PET-OMAD-S (machine-learned potential) predicts that ordered Sn0.2Si0.8C in P3m1 has a bulk modulus B0 of 191 GPa.

GGA-PBE predicts that TaSi3C2Ge2 in Pm ([100] axis strained uniaxially by +0.8%) has an average DOS within approximately ±0.2 eV of the Fermi level of 0.179 states/eV per atom.

r²SCAN gives Sb in I4_1/amd an average DOS within approximately ±0.2 eV of the Fermi level of 0.502 states/eV per atom and a Fermi-surface average of vF of 14.53 10⁵ m/s.

SCAN gives KNbO3 in Amm2 (+2% uniaxial strain along [100]) a calculated direct band gap of 3.299 eV.

GGA-PBEsol gives Li2PdIn in F-43m a wavenumber of the lowest-lying optical phonon at the Brillouin zone centre (negative if imaginary) of 144.3 cm^-1.

rigid-ion Morse (force field) gives CoNi5O6 in P-3m1 (under biaxial strain of +1.2% in the (0001) plane) a volume per atom of 9.4 Å3/atom.

GGA-PBE predicts that NiCoPtAl3 in P4mm (at the lattice parameters of RhCoPtAl3) has an average DOS within approximately ±0.2 eV of the Fermi level of 0.502 states/eV per atom, a spin polarization P close to the Fermi level of -8.66 % and a max. atomic spin moment ms of 0.608 Bohr magnetons.

GGA-PBE gives Li4AgCl5 in R-3m an electron effective mass m* of 0.72 m₀.

In the lab, LaKO2 (R-3m) at ambient pressure shows a volume of 18.49 Å³/atom (diffraction). PET-OMAD-S+D3(BJ) (machine-learned potential) gives LaKO2 in P6_3/mmc (P = 1.5 GPa) a volume per atom of 20.7 Å3/atom.

In the lab, FeSe (phase not stated) shows a formation enthalpy of -16.5 kcal/mol (298 K, precipitated). PET-OMat-S (machine-learned potential) predicts that FeSe in P6_3mc (remark: doubtful: it includes the strain energy of another functional's geometry) has a ΔHf of 0.07 eV/atom.

PW91 predicts that rutile VO2 (spin-paired calculation) has an average DOS within approximately ±0.4 eV of the Fermi level of 0.820 states/eV per atom and an energy difference E − EFM (reference initialized as FM) of 91.87 meV per V atom.

Measurements on LaCu2 (P6/mmm) find a = 4.346, c = 3.82 Å (300 K, powder X-ray diffraction). GGA-PBE gives LaCu2 in P6/mmm a unit cell dimension a of 4.338 Å, a length of lattice vector c of 3.838 Å, a mass density of 7.061 g/cm³ and a mean distance to the closest neighbouring atom of 2.722 Å.

GGA-PBEsol gives a sheet of WTe2 (+3% uniaxial strain along a shortest lattice vector, other dimensions held) a hole conductivity effective mass (directional harmonic mean) of 0.394 m₀, a strain energy of 8.598 meV per atom and a 2D uniaxial stress σ (positive in tension) of 2.541 N/m.

DFT-LDA predicts that ordered Ta0.5Nb0.5Co2 in F-43m (in the ferromagnetic phase) has a magnetic moment per atom of 0.00 μB per atom.

Experimentally, RbCl (Fm-3m) has a band gap of 8.3 eV. GW (G0W0 from PBEsol) predicts that B1 RbCl has a calculated direct band gap of 7.815 eV.

SevenNet-l3i5 (machine-learned potential) gives Mn3TlTe3 in P6_3/m a ΔHf of -0.17 eV/atom.

MACE-MPA-0 (machine-learned potential) gives ZrNiSi2 in Pmn2_1 (under biaxial strain of -1.5% in the (010) plane) a volume per atom of 14.1 Å3/atom.

r²SCAN predicts that Nb3AlC2 in P6_3/mmc (under biaxial strain of +1% in the (0001) plane) has a volume per atom of 13.6 Å3/atom.

CHGNet 0.3.0 (machine-learned potential) gives TaWTiN3 in Cm (-0.5% uniaxial strain along [010]) a volume per atom of 10.4 Å3/atom.

GGA-PBE predicts that InAuO in Cmme (under biaxial strain of -1.5% in the (001) plane) has an average DOS within approximately ±0.2 eV of the Fermi level of 0.074 states/eV per atom, a strain energy of 1.138 meV per atom and a mean in-plane stress σ∥ (positive = tensile) of -0.538 GPa.

LDA (VWN) predicts that CrB-type YbSi has a Fermi-surface average of vF of 1.071 10⁵ m/s.

GW (G0W0 from PBE) predicts that Ba2TiSnO6 in Pmm2 has a calculated direct band gap of 3.522 eV.

LAK gives HfZrTi4N6 in C2 an average DOS within approximately ±0.4 eV of the Fermi level of 0.396 states/eV per atom.

MACE-MPA-0 (machine-learned potential) predicts that Zr2PtNiSn2 in R3m has an elastic tensor component C44 of 58.53 GPa.

DFT-LDA gives W2SeO9 in P4/mmm (at the lattice parameters of W2MoO9) a calculated band gap Eg of 0.00 eV.

r2SCAN+D3(BJ) predicts that a 2D sheet of NaSbSeTe has a calculated band gap Eg of 0.32 eV.

GGA-PBE predicts that Cu4Sn4AsP3 in P-43m has an average DOS within approximately ±0.4 eV of the Fermi level of 0.291 states/eV per atom.

As measured, InP (F-43m) has a volume of 25.41 Å³/atom (diffraction). r²SCAN predicts that InP in P4/mmm has a volume per atom of 21.6 Å3/atom.

r²SCAN predicts that Mn2P2O7 in C2/m (started as C2/m) has a magnetic moment per atom of 0.91 μB per atom.

Measurements on VFe (Pm-3m) find a saturation moment per atom of 0.49 μB (CuZn type, 0 K, ordered state). SCAN gives VFe in Pm-3m (remark: doubtful) a magnetic moment per atom of 0.35 μB per atom.

GFN1-xTB (tight binding) predicts that Ga6As5Sb in Cm has a θD from the mean sound velocity of 267.4 K.

PET-OMat-S+D3(BJ) (machine-learned potential) gives HfZrSi2O8 in I-4m2 ([001] axis strained uniaxially by +3%) a volume per atom of 11.0 Å3/atom.